Computed values

ReMo3S7Se in P3m1, No. 156
functional: rVV10
average DOS within approximately ±0.4 eV of the Fermi level: 0.406 states/eV per atom
degree of spin polarisation around EF: 11.38 %
shear modulus (VRH average): 29.13 GPa
Hill-averaged Young's modulus: 73.38 GPa
elastic stiffness constant C11: 149.6 GPa
elastic stiffness constant C12: 50.78 GPa

V2Mo5 in C2/m
functional: MACE-MPA-0 (machine-learned potential)
B0: 293 GPa

pyrochlore Lu2Pt2O7, -3.6% (111) biaxial strain, out-of-plane dimension fixed
functional: hybrid DFT (HSE06)
calculated Eg (direct): 3.953 eV
median optical transition energy: 8.396 eV

Sc2In2C in R-3m, No. 166
functional: v2-sregTM
average DOS within approximately ±0.2 eV of the Fermi level: 0.510 states/eV per atom

Ti2Cu2WRu3 in P4mm, No. 99
functional: DFT-PBEsol
B0: 225 GPa

K4AuCuAsP in Cm, at 3 GPa
functional: N12
mean atomic volume: 24.7 Å³/atom

Na2HgSnS2Te2 in Fmm2, No. 42, +1% [001] uniaxial strain
functional: hybrid DFT (HSE06)
a-axis lattice constant: 8.344 Å
b-axis lattice constant: 8.951 Å
lattice parameter c: 13.96 Å
ρ: 4.360 g/cm3
mean NN distance: 2.613 Å
shortest Na nearest-neighbour distance: 2.741 Å

C5H4Cl2OS2 in C2/c, No. 15, lattice parameters set to C5H4Br2OS2 values
functional: SevenNet-0+D3(BJ) (machine-learned potential)
shear modulus (VRH average): 4.63 GPa
Hill-averaged Young's modulus: 11.84 GPa
isotropic Poisson ratio (VRH): 0.279

C4H5AsO4S in P-1
functional: DD-RSH-CAM
calculated VBM–CBM gap: 5.69 eV

Pb2ZnGe2O7 in P-421m, No. 113
functional: DFT-PBEsol
calculated Eg (direct): 2.191 eV

Ti2RuNiBi2 in I-42d, No. 122
functional: LC-ωPBE
calculated VBM–CBM gap: 4.43 eV

Cd3MnS3Se in Amm2, -1% biaxial strain in the (001) plane
functional: TASK
maximum local spin moment: 4.439 μ_B

A15 Cr3Pt in Pm-3n, No. 223, +0.75% isotropic strain within the (111) plane
functional: DFT (r2SCAN)
a-axis lattice constant: 4.637 Å
ρ: 11.70 g/cm3
mean NN distance: 2.386 Å
shortest Pt nearest-neighbour distance: 2.589 Å
distance from platinum to the furthest atom in its first coordination sphere: 2.595 Å
(111) out-of-plane strain: -1.028 %
lab value: unstrained Cr3Pt (Pm-3n): a = 4.712 Å (diffraction)

Ca2Pd2Zn in Immm, No. 71
functional: MACE-MPA-0 (machine-learned potential)
remark: without LO-TO splitting
ω_max(Γ): 178 cm⁻¹

AgLiMnAsTe4 in I-4, No. 82
functional: DFT (r2SCAN)
net magnetization: 0.51 μB/atom

PuCo2Si2 in Fmmm
functional: MS-PBEl
remark: doubtful
net magnetization: 1.01 μB/atom